Na4CaP6O18 (C2/c): theory against experiment

Volume
- calculated, r2SCAN meta-GGA: 12.68 Å³/atom
- experiment: 12.81 Å³/atom (293 K, diffraction)